DFT results

Q: What does r²SCAN+rVV10 give for In4As3P in P-43m?
A: The cell volume per atom is 27.4 Å3/atom.

In the lab, Ta5B6 (Cmmm) shows a volume of 10.61 Å³/atom (diffraction).
Q: What does DFT-r2SCAN give for Ta5B6 in Cmmm?
A: The cell volume per atom is 10.6 Å3/atom.

Q: What does DFT-r2SCAN give for a disordered solid solution of Ta1−xVx (x = 0.25) in Im-3m?
A: The cell volume per atom is 17.0 Å3/atom.

Task: estimate the DFT-r2SCAN result for Ca4GeN4 in P21/c.
Answer: cell volume per atom 15.4 Å3/atom

Task: estimate the r²SCAN+rVV10 result for a disordered solid solution of HfSe0.333S2.667 in P21/m.
Answer: cell volume per atom 20.8 Å3/atom

Q: What does r²SCAN+rVV10 give for a disordered solid solution of SnxCr1−xSe2 (x = 0.857) in P-3m1?
A: The cell volume per atom is 25.1 Å3/atom.

Q: What does DFT-r2SCAN give for a disordered solid solution of Au(Al1−xGax)2 (x = 0.262) in Fm-3m?
A: The cell volume per atom is 18.2 Å3/atom.

Task: estimate the DFT-r2SCAN result for La2Fe2O7 in Fd-3m.
Answer: cell volume per atom 12.6 Å3/atom